First-principles data

cubic Y-Cr-Ni-Bi compound Y8CrNi8Bi7(210) (space group F-43m) by DFT-r2SCAN -> E_surf 1.2 J/m^2
tetragonal Gd-Pd-Cd compound Gd2Pd2Cd(201) (space group P4/mbm) by DFT-r2SCAN -> work function 3.3 eV
triclinic platinum zirconium oxide PtZr7O16 (space group P1) by DFT-HSE06 -> calculated band gap E_g 3.9 eV
monoclinic lead tin tungsten telluride Pb8Sn7WTe16 (space group Cm) by r2SCAN+rVV10 (remark: the magnetic order is undecided) -> net spin moment 0.1 μ_B/atom
orthorhombic Nd-Ir-In compound Nd11Ir4In9(100) (space group Cmmm) by DFT-r2SCAN -> E_surf 1.0 J/m^2
Ti2Be3Zn (space group P63/mmc), (10-12) surface by DFT-r2SCAN -> E_surf 2.4 J/m^2
Na2AuAs (space group Cmcm), neutral Au vacancy by r2SCAN+rVV10 -> change in total cell magnetization due to one vacancy 0.71 μB
BaTi5O11 (space group P21/c) by r2SCAN+rVV10 -> volume per atom 12 Å³ per atom; vs experimental value: volume 11.77 Å³/atom (diffraction)